Calculated properties

formula  symmetry  case  experiment  functional  remark  calculated E_gap [eV]
monoclinic POBr2F  P21/c  -  -  HSE06+D3  -  5.54
CdCrO(PO4)  C2/c  -  -  HSE  -  3.56
YAG (Y3Al5O12)  Ia-3d  -  band gap = 6.5 eV (garnet, 298 K)  DD-r2SCANH with spin-orbit coupling  -  7.77
orthorhombic TmCrB4  Pbam  -  -  HSE  4f levels left out  0.00
cubic SrCaGe  F-43m  -  -  HSE  -  0.91
TeSe  P3121  -  Se0.5Te0.5 (alloy, P3121): optical gap = 0.75 eV (approximate, nominal composition, optical absorption)  HSE  -  1.02
trigonal Sr2Bi2Se5  P-3m1  -  -  HSE  -  1.24
orthorhombic Bi2SiO5  Cmc21  -  -  G0W0 with spin-orbit coupling  -  4.17
trigonal AlSiO3  P-31m  -  -  HSE  -  6.82
monoclinic NaOCN  Cm  -  -  HSE  -  6.09
tetragonal Ni2RhP  I-4  -  -  r²SCAN  -  0.00
monoclinic Ag2CdSiSeS3  Cm  -  -  HSE  -  1.84
rhombohedral CdGaSbTe  R3m  start: r²SCAN  -  GW (G₀W₀@r2SCAN)  -  0.73
orthorhombic LaNi3Rh2  Cmmm  -  -  r²SCAN  -  0.00
monoclinic Na5GaGe2  P21/m  -  -  HSE  -  0.40
SiS  Pnma  -  -  HSE  -  0.27
berlinite-type GaPO4  -  -  band gap = 7.1 eV  DD-r2SCANH with spin-orbit coupling  -  9.16
trigonal SrCu2S2  P-3m1  -  -  HSE  -  2.16
orthorhombic SrS3  Aea2  -  -  an optimally tuned hybrid with spin-orbit coupling  -  3.01
orthorhombic Y3Cu  Pnma  -  -  r²SCAN  -  0.00
Hf2CoCuGe2  P3m1  -  -  r²SCAN  -  0.00
Rb2LiScF6  Fm-3m  -  -  QSGW  -  14.43
triclinic CoSeO4·5H2O  P-1  -  -  r2SCAN+rVV10  -  1.81
Sr2MgTeO6  C2/m  -  -  HSE  -  4.58